DFT results

## perovskite YCrO₃
r2SCAN+U results
highest zone-centre vibrational wavenumber excluding the longitudinal-optical (LO) shift: 704 cm⁻¹
IR intensity ratio I_max/ΣI: 14 %
maximum IR mode intensity: 661 km/mol per formula unit
volume-normalised total infrared band strength: 83.61 km/mol per Å³

## MoNiB₂ in Pnma, #62
r2SCAN, from the optical spectrum results
intraband plasma energy ħω_p: 2.77 eV

## Mn₄Nb₂O₉ in P-3c1, #165
Boltzmann equation in the hybrid HSE06 results
remark: without scattering by spins
max-to-min anisotropy ratio of the phonon thermal conductivity at room temperature from HSE06 BTE calculations: 1.25
lowest directional lattice thermal conductivity at room temperature from the Boltzmann transport equation with HSE06: 3.51 W/mK
direction-averaged lattice thermal conductivity κ_lat at room temperature from the HSE06 phonon BTE: 3.80 W/mK
average lattice thermal conductivity at room temperature for a grain size of 50 nm (HSE06): 2.6 W/mK

## CoSb2O4 in P42/mbc
DFT (r2SCAN) results
remark: the magnetic order is undecided
largest atom-resolved magnetic moment: 2.56 μB
saturation magnetisation μ_0M_s: 0.32 T
experimental value: ordered moment 3.73 μB (for Co, neutron powder diffraction)

## KNa₂GaS₃ in P2₁/c, #14
r2SCAN, of the electrons alone, at long wavelengths results
birefringence: 0.046
index of refraction (n): 1.878

## Cd₃ZnTe₄ in I-42m, #121
r2SCAN with independent particles and HSE06's gap results
spread of the absorption onset energy E_onset between polarisations: 0.02 eV
high-frequency dielectric constant ε∞ in the independent-particle approximation: 7.19
photovoltaic efficiency limit for an absorber thickness of 500 nm: 24.5 %
absorption coefficient at 589 nm: 3.12 per μm

## TiSe5 in Cmcm
HSE06 with spin-orbit coupling results
HSE06+SOC band gap: 0.02 eV
topological bandgap Eg,topo (HSE06): 0.00 eV

## Ag₂Al₂Te₃Se in C2, #5
HSEsol results
magnetic moment: 0.0 μ_B/atom

## Zr3Co3Tl in Cmcm
linear response in PBEsol results
electron-phonon coupling constant λ: 0.56

## CdP₂ in I4₁22, #98
r2SCAN+rVV10 results
bulk modulus K: 56 GPa

## Tb₂CoGa₈ in P4/mmm, #123
DFT (r2SCAN) results
D_calc: 7.97 g/cm^3
decomposition energy (negative if stable): 18 meV atom⁻¹
N(EF): 0.32 per eV per atom

## rutile-type RuO₂
r2SCAN, for the best-conducting or the mean polarisation results
energy of the first plasmon for the polarisation of highest conductivity or averaged over polarisations: 2.29 eV

## Tb₂FeCo₂ in Cmce, #64
DFT (r2SCAN) results
D_calc: 9.09 g/cm^3
decomposition energy (negative if stable): 64 meV atom⁻¹
N(EF): 0.69 per eV per atom

## Cs₂PdC₂ in P-3m1, #164
hybrid DFT (HSE06) results
computed smallest direct gap: 2.61 eV

## Ba₃Fe₂TeO₉ in P6₃mc, #186
r2SCAN+U results
remark: without scattering by spins
r2SCAN+U phonon thermal conductivity in the a direction at room temperature from Boltzmann transport theory: 2.61 W/mK
κ_lat,b (300 K, BTE, r²SCAN+U): 2.61 W/mK
lattice thermal conductivity along the c axis at room temperature (BTE, r2SCAN+U): 2.59 W/mK
largest eigenvalue of κ_lat (r2SCAN+U, phonon BTE, T = 300 K): 2.61 W/mK
average lattice thermal conductivity of the isotopically pure crystal at room temperature (BTE, r2SCAN+U): 2.62 W/mK

## kesterite Ag2ZnGeS4 in I-4
r2SCAN's bands fitted to HSE06's (with spin-orbit coupling) results
energy gap Eg of the band structure used, at the HSE06+SOC level: 2.17 eV

## Au₄Cd₉ in I4/mmm, #139
DFT (r2SCAN) results
bulk modulus K: 77 GPa

## LaCu₂Ga₂ in I4/mmm, #139, pair: Cu Ga
a learned potential results
ML-potential energy change for the most favourable interchange of two atoms (ML-relaxed cells, not DFT-relaxed): 0.38 eV
MLIP energy of the most stable alternative ordering relative to the crystal (smallest cells, or any cell if clearly below the crystal, relaxed with the MLIP but not DFT): -7 meV atom⁻¹

## Li2Pr2Cu15 in R-3m
r2SCAN, from the optical spectrum results
intraband plasma energy ħω_p: 3.54 eV

## BaGdCl₅ in C2/c, #15
hybrid DFT (HSE06) results
computed smallest direct gap: 5.25 eV

## Er₂Ni₁₂As₇ in P-6, #174
DFT (r2SCAN) results
E_form: -0.6 eV atom⁻¹

## Gd₅Ru₂O₁₂ in C2/m, #12
DFT (r2SCAN) results
remark: without scattering by spins
r2SCAN phonon thermal conductivity in the a direction at room temperature from Boltzmann transport theory: 8.92 W/mK
component of the lattice thermal conductivity tensor along b at room temperature (DFT-r2SCAN, BTE): 11.51 W/mK
lattice thermal conductivity along [001] at room temperature obtained by solving the BTE with r2SCAN force constants: 8.10 W/mK
direction-averaged phonon thermal conductivity of the isotopically pure crystal at room temperature from the Boltzmann transport equation with r2SCAN: 9.68 W/mK
largest eigenvalue of κ_lat (r2SCAN, phonon BTE, T = 300 K): 11.51 W/mK

## Sr2Zn3Ge in Pmm2
DFT (r2SCAN) results
magnetic moment: 0.0 μ_B/atom

## MgZr₄N₅ in I4/m, #87
DFT (r2SCAN) results
bulk modulus K: 243 GPa